r²SCAN gives Cd3Hg2Zn3S8 [P3m1] (-1% uniaxial strain along [0001]) a calculated min. direct gap of 1.024 eV.

PET-MAD-S 1.6+D3(BJ) (machine-learned potential) gives monoclinic C6H6N2O4S [Cc] (at 3 GPa) a mean atomic volume of 8.8 A^3/atom. When C6H6N2O4S (Cc) at ambient pressure is measured, the volume is 10.65 Å³/atom (291 K, diffraction).

r2SCAN+rVV10 gives rhombohedral ordered Ge1.5Si0.5C3 [R3m] a mean atomic volume of 10.8 A^3/atom.

SevenNet-0 (machine-learned potential) predicts that trigonal Co5NiCu4 [P3m1] has a formation energy of 0.07 eV atom⁻¹.

SevenNet-l3i5 (machine-learned potential) gives tetragonal NaIn3P2Te2 [P-4m2] (on the lattice of AgIn3P2Te2) a bulk modulus of 46 GPa.

PBEsol predicts that cubic TaCu2 [Fd-3m] has a mean atomic volume of 13.3 A^3/atom.

r2SCAN+rVV10 gives monoclinic ordered AlSn0.5Ge0.5SbTe4 [Pm] a calculated electronic band gap of 0.20 eV.

LDA predicts that cubic germanium telluride (at 2 GPa) has a calculated min. direct gap of 0.175 eV.

r²SCAN predicts that tetragonal ordered Sr0.8Ba0.2O [I4/m] has a polycrystalline shear modulus in the Voigt-Reuss-Hill approximation of 53.52 GPa, a Hill Young's modulus EH of 133.7 GPa, a C11 of 165.5 GPa, a C12 of 52.78 GPa and a C13 of 48.26 GPa.

PBEsol gives monoclinic Cr2Pd3Pt5 [Pm] (spins ferromagnetic) a formation energy of -0.10 eV atom⁻¹.

r²SCAN gives rhombohedral SbFeO3 [R3c] (remark: not the ground state; doubtful: it includes the strain energy of another functional's geometry) a formation energy of -1.39 eV atom⁻¹.

SCAN0 gives tetragonal Ca4Zr3O10 [I4/mmm] a calculated electronic band gap of 5.88 eV.

rev-vdW-DF2 predicts that monoclinic CdSbO2F [P21/m] (+2% uniaxial strain along [010]) has a hole effective mass mh* harmonically averaged over directions of 1.013 m₀, an elastic strain energy of 1.814 meV per atom and a uniaxial tensile stress (negative in compression) of 1.868 GPa.

DD-RSH-CAM gives wurtzite gallium phosphide [P63mc] (at 2 GPa) a calculated min. direct gap of 2.259 eV. In experiments on GaP (P63mc), the band gap is 2.19 eV (nanostructure, film, 10 K, photoluminescence excitation).

HSE06 gives tetragonal Nb4Ir4Ga2BiSb [I-4] a mean atomic volume of 19.0 A^3/atom.

PBEsol gives Ti13Fe3 [Amm2] (remark: doubtful: the cells may differ in a second way, such as a distortion that only some of them made, so their differences needn't come from the stated change) a formation energy of -0.09 eV atom⁻¹.

rev-vdW-DF2 predicts that 1T-titanium disulfide has an average DOS within approximately ±0.2 eV of the Fermi level of 0.177 states/eV per atom, a mean Fermi velocity ⟨vF⟩ of 2.941 10⁵ m/s, a polycrystalline shear modulus in the Voigt-Reuss-Hill approximation of 31.31 GPa, a Hill Young's modulus EH of 75.11 GPa, a C11 of 143.3 GPa and a C12 of 28.58 GPa.

LDA gives B5NAs2Sb2 [R3m] (remark: doubtful: it includes the strain energy of another functional's geometry) a formation energy of 0.36 eV atom⁻¹.

HSE06+D3 gives triclinic InSeCl7 [P1] an a-axis lattice constant of 6.578 angstrom, a unit-cell parameter b of 8.513 angstrom, a cell length c of 10.18 angstrom, a density ρ of 2.668 g/cc, a mean nearest-neighbour (NN) spacing of 2.264 angstrom and a shortest In–neighbor distance in the first coordination shell of 2.325 angstrom.

HSE06 predicts that rhombohedral MgSc2HfO6 [R-3] has a calculated electronic band gap of 6.49 eV.

HSE06 predicts that orthorhombic ordered AlP0.5Sb0.5 [Ama2] has a mean atomic volume of 24.6 A^3/atom.

EAM (force field) predicts that orthorhombic CoPd5 [Cmmm] has a mean atomic volume of 14.2 A^3/atom.

HSE06 gives rhombohedral Y2CoWO6 [R-3] (spins ferromagnetic) a net magnetic moment μ of 0.30 μB/atom.

r²SCAN gives tetragonal LiCa4TaNb2O12 [I4/mmm] a calculated electronic band gap of 2.81 eV.